DFT results

formula & space group & case & experimental value & theory & remark & result \\
\hline
K$_2$PbSTe & P2$_1$/m & shear strain of +2.4% between the [100] and [010] directions & - & r²SCAN & - & lowest ω$_{opt}$(Γ) (< 0 if imaginary) 35.59 cm⁻¹; relative permittivity ε$_r$ (electronic contribution, averaged over directions) 5.010; direction-averaged n(0) 2.238 \\
Ge$_2$SSe$_2$Te & P3m1 & - & - & r2SCAN+rVV10 & without LO-TO splitting & highest phonon wavenumber at q = 0 (without LO–TO splitting) 349 cm⁻¹ \\
ScPtPdIn & Imm2 & - & - & LAK & - & electronic density of states near the Fermi level (within about 0.4 eV) 0.454 states/eV per atom \\
TiPtSi & F$\bar{4}$3m & - & - & DD-RSH-CAM & - & calculated bandgap energy 1.5 eV \\
ordered ZnSe$_{0.5}$Te$_{0.5}$ & Pmmn & - & - & r2SCAN+SOC & - & electronic density of states near the Fermi level (within about 0.2 eV) 0.237 states/eV per atom \\
SrRu2O6 & P-31m & -4.5% biaxial strain in the (0001) plane, other dimensions held & - & LDA & - & energy relative to the unstrained structure 66.49 meV per atom; average in-plane normal stress (+ tensile, − compressive) -19.50 GPa \\
Sr$_3$SbBr$_3$ & Pm$\bar{3}$m & - & - & SG4 & - & formation enthalpy -1.8 eV per atom \\
Cd2Hg2ZnSe5 & R3m & - & - & r2SCAN+rVV10 & - & formation enthalpy -0.5 eV per atom \\
LaSi2Al2 & I4/mmm & - & - & SCAN & doubtful: it includes the strain energy of another functional's geometry & formation enthalpy -0.4 eV per atom \\
SrMgZn2Ga & Imm2 & - & - & r2SCAN+SOC & - & formation enthalpy -0.3 eV per atom \\
BaHfP2O8 & P-3m1 & - & - & r²SCAN & - & ε$_s$ 12 \\
Al$_3$As$_2$Sb & Pmn2$_1$ & - & - & PBEsol & - & directionally averaged hole effective mass (harmonic mean) 0.304 m₀; Hill shear modulus 35.42 GPa; E$_{VRH}$ 89.86 GPa; Poisson's ratio (Voigt–Reuss–Hill average) 0.269; empirically estimated Vickers hardness 5.348 GPa \\
BaAg$_2$SnS$_4$ & I222 & uniaxial ε_[010] = -3.6%, ε$_⊥$ = 0 & - & PBEsol & without LO-TO splitting & highest phonon wavenumber at q = 0 (without LO–TO splitting) 352 cm⁻¹ \\
Cu$_3$VSe$_3$Te & R3m & - & - & r²SCAN & - & lowest ω$_{opt}$(Γ) (< 0 if imaginary) 71.15 cm⁻¹ \\
Ga$_6$PNSb$_4$ & C222 & - & - & HSE06 & - & formation enthalpy -0.1 eV per atom \\
GaAl$_2$N$_2$Sb & I$\bar{4}$m2 & - & - & LDA & - & V/N 15 A^3/atom \\
ZnN$_6$ & P2$_1$/c & +1.5% axial strain in the [010] direction & - & r2SCAN+D3(BJ) & - & V/N 14 A^3/atom \\
BaSrAuP & F$\bar{4}$3m & - & - & LDA & - & formation enthalpy -0.9 eV per atom \\
MoTaC$_2$ & P3m1 & - & - & r2SCAN+SOC & - & electronic density of states near the Fermi level (within about 0.2 eV) 0.422 states/eV per atom \\
CrVO4-type InVO$_4$ & - & -1.6% axial strain in the [100] direction & - & r²SCAN & - & ε$_s$ 9 \\
Ti3NbC2 & R-3m & - & - & HSEsol+SOC & - & calculated bandgap energy 0.0 eV \\
YPdP & F$\bar{4}$3m & - & - & r²SCAN & - & formation enthalpy -1.2 eV per atom \\
Zn$_2$Sn$_3$O$_8$ & C2/m & - & - & HISS & - & calculated bandgap energy 4.5 eV \\
RhPb$_2$ & I4/mcm & - & volume = 21.64 Å³/atom (diffraction) & MS-B86bl & - & V/N 22 A^3/atom \\
In4BrCl3 & Cm & - & - & PBEsol & - & incompressibility 22 GPa \\
LaSc$_2$In$_3$ & P4/mmm & - & - & rMS-RPBEl & doubtful: it includes the strain energy of another functional's geometry & formation enthalpy -0.5 eV per atom \\
Al$_2$B$_3$N$_4$P & Imm2 & - & - & TASK & doubtful & directionally averaged hole effective mass (harmonic mean) 0.385 m₀ \\
Be$_2$PN$_3$ & Cmc2$_1$ & - & - & HSE06 & - & calculated smallest direct gap 6.592 eV \\
ordered InSe$_{0.5}$S$_{0.5}$ & R3m & - & - & LDA & - & V/N 23 A^3/atom \\
TlHPbF$_6$ & P1 & - & - & HSE06+BSE & - & E$_b$ (lowest direct exciton) 1.051 eV; energy of the first bright exciton 1.819 eV \\
Hf4BN3 & Pm-3m & - & - & optB88-vdW & - & electronic density of states near the Fermi level (within about 0.2 eV) 0.280 states/eV per atom \\
MgCdZn$_3$SSe$_4$ & Cm & - & - & rVV10 & doubtful: it includes the strain energy of another functional's geometry & formation enthalpy -0.8 eV per atom \\